| Crystal | Symmetry | System | Theory | Calculated widest gap near the Fermi level [eV] | Calculated gap between filled and empty levels [eV] | measured |
|---|---|---|---|---|---|---|
| w-BN | P63mc | - | LDA | 4.916 | 4.916 | BN (phase not stated): band gap 6.4 eV (300 K, indirect) |
| ordered GaP0.25As0.75 | Pmm2 | neutral vacancy on the As sublattice (site 2 of 2), 32-atom cell | PBE | 0.633 | 0.000 | GaP0.25As0.75 (alloy, F-43m): band gap 1.72 eV (film, photoluminescence) |